First-principles data

ordered Ta0.5Nb0.5Si (space group R-3m)
functional: SevenNet-0 (machine-learned potential)
mean atomic volume: 16.7 Å3/atom

B12 C2 Ge1 (space group Cm), under uniaxial strain of +1.2% in the [001] direction
functional: PET-MAD-S 1.6 (machine-learned potential)
mean atomic volume: 8.1 Å3/atom

Ba3N (space group P63/mcm), +0.5% uniaxial strain along [0001]
functional: PET-OMat-S (machine-learned potential)
mean atomic volume: 45.9 Å3/atom

ordered Si0.5Sn0.5 (space group I-4m2)
functional: LAK
mean atomic volume: 22.1 Å3/atom

B1 vanadium carbide
functional: CHGNet 0.3.0 (machine-learned potential)
mean atomic volume: 9.0 Å3/atom
lab value: volume 9.14 Å³/atom (diffraction)

B1 Co1 Hf1 (space group P-62m)
functional: MACE-MPA-0 (machine-learned potential)
mean atomic volume: 11.7 Å3/atom

ZrTaSi4 (space group F222), +1% uniaxial strain along [001]
functional: PET-MAD-S 1.6 (machine-learned potential)
mean atomic volume: 15.4 Å3/atom

Nb1 S2 Se2 W1 (space group P-6m2)
functional: GFN1-xTB (tight binding)
mean atomic volume: 17.4 Å3/atom

Zr6NiTe2 (space group P-62m)
functional: SCAN
mean atomic volume: 21.0 Å3/atom

PbZrO2Se (space group P4/mmm), at 7.5 GPa
functional: GGA-PBEsol
mean atomic volume: 17.4 Å3/atom

Ga2AlBP4 (space group R3m)
functional: GGA-PBEsol
mean atomic volume: 18.0 Å3/atom

Ti3C2Sn MAX phase (space group P6_3/mmc)
functional: PET-OMAD-S (machine-learned potential)
mean atomic volume: 13.0 Å3/atom

NaLiMg2F6 (space group Amm2), +2% biaxial strain in the (100) plane
functional: r2SCAN meta-GGA
mean atomic volume: 10.6 Å3/atom

ordered Mo0.75W0.25S1.25Se0.75 (space group P3m1), biaxial ε_∥ = -0.8%, (0001) plane
functional: PBE+D3(BJ)
mean atomic volume: 17.9 Å3/atom

Ag1 Au1 Sc2 (space group Fm-3m)
functional: optB88-vdW
mean atomic volume: 19.7 Å3/atom

ordered In0.2Al0.8P0.5Sb0.5 (space group Cm), under uniaxial strain of +4.5% in the [010] direction
functional: r2SCAN meta-GGA
mean atomic volume: 26.1 Å3/atom

Ba2NbSnO6 (space group P4/mmm), at 5 GPa
functional: r2SCAN meta-GGA
mean atomic volume: 13.7 Å3/atom

ordered Ta0.2Nb0.8C (space group Amm2)
functional: PET-OMat-S (machine-learned potential)
mean atomic volume: 11.7 Å3/atom

Lu2 Pd2 Si1 (space group P4/mbm)
functional: r2SCAN meta-GGA
mean atomic volume: 19.4 Å3/atom

carbon (space group Fd-3m), biaxial ε_∥ = +1.5%, (001) plane
functional: CHGNet 0.3.0+D3(BJ) (machine-learned potential)
mean atomic volume: 5.7 Å3/atom
lab value: unstrained C (Fd-3m): volume 5.67 Å³/atom (diffraction)

Pb3 Se2 Te1 (space group C2/m), Immm ordering
functional: PET-OMat-S (machine-learned potential)
mean atomic volume: 31.8 Å3/atom

C1 Ge1 Hf1 Sn1 (space group R3m), P = 1 GPa
functional: GGA-PBEsol
mean atomic volume: 20.3 Å3/atom

ordered PbSn0.5Ge0.5S3 (space group Amm2)
functional: GGA-PBEsol
mean atomic volume: 27.5 Å3/atom

Ge2 Sr1 Zn2 (space group I4/mmm)
functional: SevenNet-0 (machine-learned potential)
mean atomic volume: 21.1 Å3/atom

beta-Fe2PO5 (space group I41/amd), +1.6% uniaxial strain along [001]
functional: r2SCAN meta-GGA
mean atomic volume: 11.2 Å3/atom
lab value: unstrained Fe2PO5 (I41/amd): volume 11.08 Å³/atom (293 K, diffraction)

rhombohedral antimony, under uniaxial strain of -0.5% in the [11-20] direction
functional: GGA-PBEsol
mean atomic volume: 29.5 Å3/atom
lab value: unstrained Sb (R-3m): volume 30.21 Å³/atom (299 K, diffraction)

Ge1 Hf1 O6 Sr2 (space group Fm-3m)
functional: r2SCAN+D3(BJ)-ATM
mean atomic volume: 12.2 Å3/atom

Co1 Ni1 Ru1 Si6 (space group P3m1), P = 3 GPa
functional: GGA-PBEsol
mean atomic volume: 13.2 Å3/atom

KAgBr2 (space group P-3m1)
functional: GGA-PBEsol
mean atomic volume: 28.1 Å3/atom

rock salt sodium fluoride (space group Fm-3m)
functional: GGA-PBEsol
mean atomic volume: 12.5 Å3/atom
lab value: volume 12.44 Å³/atom (303 K, diffraction)

ordered Cd0.5Mg0.5S (space group R3m)
functional: GGA-PBE
mean atomic volume: 24.5 Å3/atom

zinc chromite (space group I4_1/amd), biaxial ε_∥ = +2.25%, (001) plane
functional: rigid-ion Morse (force field)
mean atomic volume: 10.6 Å3/atom
lab value: unstrained ZnCr2O4 (Fd-3m): volume 10.32 Å³/atom (298 K, diffraction)